Computed values

- TiBr2Cl (Amm2, no. 38): rev-vdW-DF2 volume 27 Å³/atom
- Ba2TaGeO6 (P4/mmm), on the lattice of Ba2TaSnO6: r²SCAN bulk modulus 100 GPa
- SrPd2SnP (I4mm), +2.4% biaxial strain in the (001) plane, other dimensions held: MACE-MPA-0 (machine-learned potential) energy relative to the unstrained cell 9.533 meV/atom, mean in-plane stress, positive in tension 2.888 GPa
- BaCdH4F8 (F222, no. 22): HSE06 theoretical smallest direct gap 7.889 eV
- HfCo2Sn (P4_2/mmc, no. 131): PET-OMat-S (machine-learned potential) volume 16 Å³/atom; vs experimental value: HfCo2Sn (Fm-3m): volume 15.03 Å³/atom (diffraction)
- HfCrNi6 (Pmm2), on the lattice of TaCrNi6: r²SCAN density of states within about 0.4 eV of the Fermi level 0.985 states/eV per atom, largest spin moment on one atom 2.562 μB
- wurtzite-derived BeSiN2, ε_[010] = -2.4%, uniaxial: GGA-PBEsol energy relative to the unstrained cell 6.836 meV/atom, uniaxial stress, positive in tension -10.96 GPa
- ScHfIn (P4/nmm, no. 129): PET-MAD-S 1.6 (machine-learned potential) elastic constant C44 22.84 GPa, Poisson's ratio (Hill average) 0.304, longitudinal speed of sound in a polycrystal 3.721 km/s, transverse speed of sound in a polycrystal 1.973 km/s, elastic Debye temperature 228.8 K
- YPd2Zn3 (P6/mmm, no. 191): r2SCAN+D3(BJ) energy of formation -0.7 eV/atom
- FeAgCu2 (I-4m2, no. 119): GGA-PBEsol energy of formation 0.3 eV/atom
- HfPt2Se4Te2 (Cm, no. 8), (001) plane strained biaxially by -1%: rev-vdW-DF2 volume 24 Å³/atom
- Ti2TaSn (P4_2/mmc, no. 131), (001) plane strained biaxially by -2%: HLE17 density of states within about 0.2 eV of the Fermi level 1.784 states/eV per atom